DFT results

TaW2N3 [P-6m2, #187]
functional: PET-OMAD-S (machine-learned potential)
formation energy: -0.7 eV per atom

TaMoS2Se2 [P-6m2, #187], substitutional P on the S site (P(S)), under -3% of biaxial strain in the (0001) plane (on the ordered crystal's own axes), 1 in 8
functional: PET-OMat-S (machine-learned potential)
remark: doubtful: it includes the strain energy of another functional's geometry
substitution energy: 1.4 eV

(0 1 0) HfNiGeSi surface [P21/m, #11], 3.7 Å film
functional: r²SCAN
theoretical band gap: 0.0 eV

Ti2AlSi2Ge [C2, #5]
functional: GGA-PBE
density of states within about 0.4 eV of the Fermi level: 0.554 states/eV per atom

WMoS3Se [P3m1], Re substituting for Mo, 1 in 4
functional: PBE+D3(BJ)
substitution energy: 1.7 eV

(1 0 0) Ti2CSi surface [P21/m, #11], 4.7 Å film
functional: GGA-PBE
work function: 4.3 eV

In3Ga2AsSb4 [Cm, #8]
functional: GGA-PBE
mean distance from Ga to its 4 nearest neighbours: 2.681 Å

(1 1 0) cubic gallium(III) nitride surface, 9.5 Å film
functional: GGA-PBE
ionization energy: 5.6 eV
lab value: GaN (P63mc): ionisation energy 7.5 eV (p-type; sum of electron affinity and band gap)

TaVC2 [R-3m, #166], substitutional W on the Ta site (W(Ta)), 1 in 7
functional: LDA
remark: doubtful: it includes the strain energy of another functional's geometry
substitution energy: 1.5 eV

WMo [Cmmm, #65]
functional: PET-OMAD-S (machine-learned potential)
volume: 16 Å³ per atom

InAl2GaSe6 [Cm, #8], two-dimensional structure, 2 layers
functional: HSE06@PBE
remark: doubtful
electron affinity: 5.2 eV

orthorhombic PtSi [Pnma], (010) surface, 3.6 Å film
functional: PET-OMat-S (machine-learned potential)
surface energy: 1.1 J/m²

(1 1 0) Sc3Al2N5 surface [I4/mmm, #139], 6.5 Å film
functional: GGA-PBE
ionization energy: 3.7 eV

(0 1 0) Os2P2NCl surface [Pc, #7], 5.6 Å film
functional: LDA
surface energy: 0.6 J/m²

CoPdNi [P3m1, #156]
functional: GGA-PBEsol
density of states within about 0.2 eV of the Fermi level: 1.196 states/eV per atom
mean Fermi velocity: 3.081 10⁵ m/s
spin polarisation near the Fermi level: -71.08 %
shear modulus (Hill average): 96.67 GPa
Young's modulus (Hill average): 252.5 GPa
elastic constant C11: 371.1 GPa

zirconium diarsenide (ZrAs2) [Pnma, #62], (0 1 0) face, 7.3 Å film
functional: LDA
work function: 4.6 eV

platinum diselenide (PtSe2), neutral antisite Pt on the Se sublattice (Pt(Se)) in a sheet, 36-atom cell, Pt-rich
functional: GGA-PBEsol
formation energy: 1.7 eV

A15 Ti3Ir, substitutional Hf on the Ti site (Hf(Ti)), 16.7% Hf
functional: GGA-PBEsol
mean distance from the doped site to its 14 nearest neighbours: 2.919 Å
change in volume per atom: 4.045 %

BeO [P42/mnm], B substituting for Be, 1 in 16
functional: GGA-PBEsol
substitution energy: 5.9 eV

(1 0 0) B11 TiCu surface, 7.8 Å film
functional: GGA-PBE
density of states within about 0.2 eV of the Fermi level: 1.006 states/eV per atom

VF2 [P42/mnm], (001) surface, 6.5 Å film
functional: GGA-PBEsol
largest spin moment on one atom: 2.203 μB

actinium nitride (AcN) [P63mc, #186], substitutional Hf on the Ac site (Hf(Ac)), 1 in 18
functional: r²SCAN
substitution energy: -1.1 eV

α-stannous oxide, two-dimensional structure, 2 layers
functional: PBE+D3(BJ)
ionization energy: 4.5 eV
lab value: SnO (P4/nmm): ionisation energy 4.65 eV (film, p-type, measured in air, photoelectron spectroscopy in air)

zincblende zinc telluride
functional: revPBE
theoretical widest gap near the Fermi level: 1.386 eV
theoretical gap between filled and empty levels: 1.386 eV
lab value: band gap 2.26 eV (298 K)

In3GaP4 [P-43m], neutral Ga vacancy, 32-atom cell, from the pure elements
functional: PET-OMat-S (machine-learned potential)
formation energy: 4.3 eV

(1 0 1) LaRu2P2 surface [I4/mmm, #139], 3.8 Å film
functional: r2SCAN+rVV10
remark: doubtful: it includes the strain energy of another functional's geometry
surface energy: 1.9 J/m²

ReO3-type tungsten(VI) oxide, neutral H interstitial (H(i)), 32-atom cell, W-rich
functional: LAK
remark: doubtful: it includes the strain energy of another functional's geometry
formation energy: 2.4 eV

millerite (NiS) [R3m]
functional: r²SCAN
density of states within about 0.4 eV of the Fermi level: 0.463 states/eV per atom

(1 1 0) MgAgAs-type LuNiSb surface, 10.9 Å film
functional: r²SCAN
work function: 3.7 eV

indium monotelluride (InTe) [I4/mcm, #140], (1 0 1) face, 10.8 Å film
functional: HSEsol
remark: doubtful: the gap is so narrow that the bands may be crossed or inverted
theoretical band gap: 0.1 eV
lab value: bulk InTe (tetragonal TlSe-type, I4/mcm): band gap 0.4 eV (77 K, scanning tunnelling spectroscopy)

germanium(IV) sulfide (GeS2) [P42/nmc, #137], two-dimensional structure, 2 layers
functional: r2SCAN+rVV10
ionization energy: 5.9 eV

(0 0 1) rutile titania surface, 5.8 Å film
functional: GGA-PBEsol
remark: doubtful: it includes the strain energy of another functional's geometry
surface energy: 1.1 J/m²
lab value: TiO2 (rutile, P42/mnm): mean surface energy 2.2 J/m² (anhydrous surface)